Computed values

Experiment gives GeO2 (phase not stated) at ambient pressure a density of 4.228 g/cm³ (298 K).
Q: What does DFT-LDA give for GeO$_2$ in P4$_1$2$_1$2, #92 (at 6 GPa)?
A: The unit-cell edge length a is 4.260 Å, the lattice parameter c is 7.058 Å, the mass per unit volume is 5.426 g cm⁻³ and the average distance from each atom to its closest neighbor is 1.753 Å.

Q: What does DFT (PBEsol) give for SnGeSi2O8 in P1 (+2.4% biaxial strain in the (001) plane)?
A: The unit-cell edge length a is 5.158 Å, the unit-cell parameter b is 5.161 Å, the lattice parameter c is 7.271 Å, the mass per unit volume is 3.221 g cm⁻³, the average distance from each atom to its closest neighbor is 1.683 Å and the minimum first-shell distance around O is 1.618 Å.

Task: estimate the DFT (PBEsol) result for In$_3$BP$_4$ in P$\bar{4}$3m, #215 (at 1.5 GPa).
Answer: unit-cell edge length a 5.501 Å, mass per unit volume 4.780 g cm⁻³, average distance from each atom to its closest neighbor 2.216 Å, minimum first-shell distance around P 2.034 Å, longest P bond length in the first coordination shell 2.034 Å and volumetric change -1.736 %

Measurements on Ni2SiO4 (Fd-3m) find a = 8.044 Å (single crystal, 296 K, single-crystal X-ray diffraction at 23 C). Measurements on Ni2SiO4 (γ (spinel), Fd-3m) find a density of 5.348 g/cm³ (296 K, X-ray diffraction).
Task: estimate the DFT (PBE) result for gamma-Ni$_2$SiO$_4$ (spins ferromagnetic).
Answer: unit-cell edge length a 8.124 Å, mass per unit volume 5.191 g cm⁻³ and average distance from each atom to its closest neighbor 1.790 Å